Simulation summary

DFT (PBEsol) gives orthorhombic LiAgAuTaTe$_4$ in P222, No. 16 a volume of 31.4 Å³/atom.
r2SCAN+D3(BJ) gives Ta2WMoSe8 in P-6m2 (-1.6% uniaxial strain along [11-20]) a volume of 21.1 Å³/atom.
LAK predicts that tetragonal Al$_3$PAs$_2$ in I$\bar{4}$m2, No. 119 has a volume of 22.6 Å³/atom.
vdW-DF gives orthorhombic InGa$_4$P$_2$As$_3$ in Imm2, No. 44 a volume of 25.3 Å³/atom.
r2SCAN meta-GGA predicts that HfZrNi8As4 in Cmmm (-2% biaxial strain in the (100) plane) has a volume of 12.8 Å³/atom.
PET-OMat-S (machine-learned potential) gives AuBe5-type UNi$_5$ (under biaxial strain of +3% in the (111) plane) a volume of 13.3 Å³/atom.
MACE-MPA-0 (machine-learned potential) predicts that Ir2Ni in P-3m1 (-1.5% biaxial strain in the (11-20) plane) has a volume of 13.2 Å³/atom.
OFR2 gives tetragonal SnCdTeSe in P4/mmm, No. 123 (at p = 1 GPa) a volume of 26.3 Å³/atom.
rVV10 gives C10H10Br4N2Zn in P21/c a volume of 13.6 Å³/atom.
BEEF-vdW gives Ni3Sn2In in Cmcm a volume of 18.1 Å³/atom.
DFT-LDA predicts that trigonal Ge$_8$SiC$_7$ in P3m1, No. 156 (at p = 0.5 GPa) has a volume of 12.8 Å³/atom.
optPBE-vdW predicts that monoclinic La$_4$OsRhFe$_2$Si$_8$ in Cm, No. 8 (under biaxial strain of +0.5% in the (001) plane) has a volume of 19.1 Å³/atom.
DFT (PBEsol) gives cubic Rb$_2$HgF$_6$ in Fm$\bar{3}$m, No. 225 a volume of 18.1 Å³/atom.
When unstrained BaAuSn3 (I4mm) is measured, the volume is 27.75 Å³/atom (293 K, diffraction). MACE-MPA-0 (machine-learned potential) predicts that tetragonal BaAuSn$_3$ in I4mm, No. 107 (under biaxial strain of -2% in the (001) plane) has a volume of 29.5 Å³/atom.
r2SCAN meta-GGA predicts that monoclinic Pb$_5$SnS$_5$Se in Pm, No. 6 (-1% uniaxial strain parallel to [100]) has a volume of 26.9 Å³/atom.
r2SCAN meta-GGA predicts that rhombohedral BaAl$_2$ZrO$_6$ in R32, No. 155 (at p = 6 GPa) has a volume of 10.5 Å³/atom.